Calculated properties

PBEsol predicts that Mg3SeTe2 (C2/m, monoclinic) has a volume of 23.9 Å³ per atom.

MACE-MPA-0 (machine-learned potential) predicts that Al6N5P (Cm, monoclinic) (-2% isotropic strain within the (001) plane) has a volume of 11.8 Å³ per atom.

PET-MAD-S 1.6 (machine-learned potential) gives Pb2SSe (R-3m, rhombohedral) (+4.5% isotropic strain within the (0001) plane) a volume of 29.2 Å³ per atom.

PBEsol gives Ge2SiN4 (I-42d, tetragonal) (-2.4% isotropic strain within the (001) plane) a volume of 10.6 Å³ per atom.

PBE gives Mn2Co2N (Cmmm, orthorhombic) a volume of 10.5 Å³ per atom.

SevenNet-l3i5 (machine-learned potential) gives PtNi3PbSi (P3m1, trigonal) a volume of 14.7 Å³ per atom.

Experiment gives Ag2O3 (Fdd2) a volume of 12.36 Å³/atom (diffraction). PET-OMat-S (machine-learned potential) predicts that Ag2O3 (disilver trioxide) (Pn-3m, cubic) has a volume of 13.1 Å³ per atom.

MACE-MPA-0 (machine-learned potential) gives Mg4GeSiO8 (C2/m) a volume of 10.4 Å³ per atom.

PBE predicts that Pb2NbRuO6 (P4/mmm) has a volume of 13.2 Å³ per atom.

PET-OMat-S (machine-learned potential) gives Fe2PtNi (Cmmm, orthorhombic) (-2% axial strain in the [001] direction) a volume of 12.6 Å³ per atom.

PBEsol gives CsAsI4 (Cmmm, orthorhombic) a volume of 48.3 Å³ per atom.

PBEsol gives Hg2SeTe (R3m) a volume of 31.8 Å³ per atom.

RPBE predicts that CdHgS2 (P3m1, trigonal) (ordered P3m1 structure with 33% unlike-atom pairs) has a volume of 27.7 Å³ per atom.

optB88-vdW predicts that HfTiNbN3 (P3m1, trigonal) (-1.6% isotropic strain within the (0001) plane) has a volume of 10.5 Å³ per atom.

PBE+D3 gives Sn3SSe5 (R3, rhombohedral) (+1.5% isotropic strain within the (0001) plane) a volume of 27.1 Å³ per atom.

PBE gives Sn2CSe6 (C222) a volume of 35.1 Å³ per atom.

PBEsol predicts that Hf2SiN4 (Fd-3m, cubic) has a volume of 11.4 Å³ per atom.

PBE predicts that LaPt2Si2 (P4/nmm, tetragonal) has a volume of 18.5 Å³ per atom.

optB88-vdW predicts that Pb2ZrTaO6 (P4/mmm, tetragonal) (4 GPa) has a volume of 13.9 Å³ per atom.

rVV10 gives ZnGeO2 (P4/nmm, tetragonal) a volume of 15.4 Å³ per atom.

PET-OMat-S (machine-learned potential) gives KPS3 (C2/m) a volume of 29.1 Å³ per atom.

PBEsol predicts that HfWC (P3m1) has a volume of 13.8 Å³ per atom.

PET-MAD-S 1.6 (machine-learned potential) gives BaSrSi4 (P2/m, monoclinic) (+1.5% isotropic strain within the (010) plane) a volume of 25.0 Å³ per atom.

Measurements on ZnS (P63mc) find a volume of 19.81 Å³/atom (4-layer polytype, diffraction). PBEsol gives 4H-zinc sulphide (P63mc, hexagonal) (initial symmetry P63mc, configuration 1) a volume of 19.2 Å³ per atom.